compound & symmetry & system & method & remark & result & expt. \\
\hline
In2Se & Pnnm & - & r2SCAN meta-GGA & - & density of states within about 0.4 eV of the Fermi level 0.285 states/eV per atom & - \\
ordered MoS0.25Se1.5Te0.25 & Cm, #8 & - & r²SCAN+D3(BJ) & - & hole mass (harmonic mean over directions) 1.018 m_e & - \\
Ba2PdS & P4/mmm & - & HSE06 hybrid DFT & - & energy relative to the R-3m order -10.31 meV/atom & - \\
AlSeCl & Pmmn & at 2 GPa & vdW-DF-cx & - & calculated band gap 1.23 eV & - \\
ScIn3AlN5 & Imm2 & - & DSH & - & calculated band gap 1.78 eV & - \\
Co3Mn2Ge & P63/mmc, #194 & - & DFT (PBEsol) & - & density of states within about 0.4 eV of the Fermi level 1.165 states/eV per atom; spin polarisation near the Fermi level -35.24 %; largest spin moment on one atom 3.321 μB & - \\
CaB2S4 & I4/m & - & r2SCAN meta-GGA & - & formation energy -1.01 eV/atom & - \\
HgGeSe & P21/m, #11 & - & DFT (PBEsol) & - & reflectance at 589 nm 67.25 %; extinction coefficient at 589 nm 4.886; refractive index at 193 nm 0.951; extinction coefficient at 193 nm 1.631 & - \\
TiFe2Cd & P4/mmm & - & rVV10 & doubtful & density of states within about 0.2 eV of the Fermi level 0.723 states/eV per atom; mean Fermi velocity 2.090 10⁵ m/s; spin polarisation near the Fermi level -72.14 %; shear modulus (Hill average) 61.79 GPa; Young's modulus (Hill average) 161.3 GPa; elastic constant C11 211.4 GPa & - \\
TiMoSe4 & Cm & - & DFT (PBEsol) & doubtful: it includes the strain energy of another functional's geometry & formation energy -0.81 eV/atom & - \\
rhombohedral perovskite lanthanum cobaltate & - & +1% biaxial strain in the (0001) plane, other dimensions held & PET-OMat-S (machine-learned potential) & - & energy relative to the unstrained cell 1.395 meV/atom; mean in-plane stress, positive in tension 1.935 GPa & - \\
Bi2PbBa2 & Ibam, #72 & - & HSE06 hybrid DFT & - & calculated smallest direct gap 0.333 eV & - \\
Pd3CrAs2 & Ibam, #72 & - & PBEsol+DMFT & - & largest lasting moment of a d shell in the paramagnet 2.025 μB; largest instantaneous moment of a d shell 2.777 μB & - \\
Cu2PtCo3 & Amm2, #38 & - & DFT-LDA & doubtful: it includes the strain energy of another functional's geometry & formation energy 0.08 eV/atom & - \\
KMg4Sb3 & R-3m & - & DFT (PBEsol) & - & mean electron effective mass 0.29 m_e & - \\
monoclinic Cu2SiS3 & Cc, #9 & - & r2SCAN meta-GGA & - & volume 17.4 Å³/atom & - \\
Ga3Co4Mn & P4/mmm, #123 & - & r2SCAN meta-GGA & doubtful: it includes the strain energy of another functional's geometry & formation energy -0.20 eV/atom & - \\
Co & Fm-3m & - & PET-OMat-S (machine-learned potential) & - & bulk modulus 169 GPa & bulk modulus 182 GPa (300 K) \\
NbCs3O4 & Imm2, #44 & +0.75% biaxial strain in the (001) plane & r2SCAN meta-GGA & doubtful & hole mass (harmonic mean over directions) 5.058 m_e & - \\
AgGaS2 & R-3m & +1.5% shear strain between [11-20] and [1-100] & PBEsol+D3 & doubtful & mean electron effective mass 0.31 m_e & - \\
CdZn3S4 & I-42m & - & Stillinger-Weber (force field) & - & bulk modulus 79 GPa & - \\
MnRh2Ga & Fm-3m & - & MACE-MPA-0 (machine-learned potential) & - & longitudinal speed of sound in a polycrystal 5.513 km/s; transverse speed of sound in a polycrystal 2.844 km/s; elastic Debye temperature 393.4 K & - \\
MoZn4Cd2 & I4/mmm & - & PBEsol+SOC & - & calculated band gap 0.00 eV & - \\
InAgTi6 & Pm-3, #200 & at 1.5 GPa & HISS & - & volume 17.0 Å³/atom & - \\
C12H18Cd2Cl4N6S2 & P-1 & - & rVV10 & - & mean electron effective mass 2.42 m_e & - \\
ordered Al0.625Ga0.375N & C222, #21 & -1.5% uniaxial strain along [100] & TASK & - & mean electron effective mass 0.36 m_e & - \\
CaSi2O5 & Cmcm, #63 & - & HSE06 hybrid DFT & - & calculated band gap 6.28 eV & - \\
Au4Pd5 & C2/m, #12 & - & r2SCAN meta-GGA & - & lattice constant a 8.974 Å; lattice constant b 4.015 Å; lattice constant c 8.481 Å; density 15.12 g/cm³; mean distance to the nearest neighbour 2.812 Å; β of the conventional cell 108.5 ° & - \\
AsCl5 & C2/m & at 0.5 GPa & r²SCAN+D3(BJ) & doubtful & hole mass (harmonic mean over directions) 1.522 m_e & - \\
LiAlSe2 & I-42d & - & HSE06 hybrid DFT & - & calculated smallest direct gap 3.995 eV; hole mass (harmonic mean over directions) 0.564 m_e & LiAlSe2 (Pna21): band gap 3.6 eV (powder, optical band gap) \\
TlKCl4 & I41/a, #88 & +1.5% biaxial strain in the (100) plane & r2SCAN meta-GGA & - & energy relative to the unstrained cell 0.573 meV/atom; mean in-plane stress, positive in tension 0.289 GPa & - \\
BaAgN & C2/c & - & DFT (PBEsol) & doubtful: the gap is so narrow that the bands may be inverted & hole mass (harmonic mean over directions) 0.586 m_e & - \\